calcium metaborate (Pbcn, #60) / r2SCAN meta-GGA / volume: 11.0 Å^3/atom [experiment: volume = 10.98 Å³/atom (diffraction)]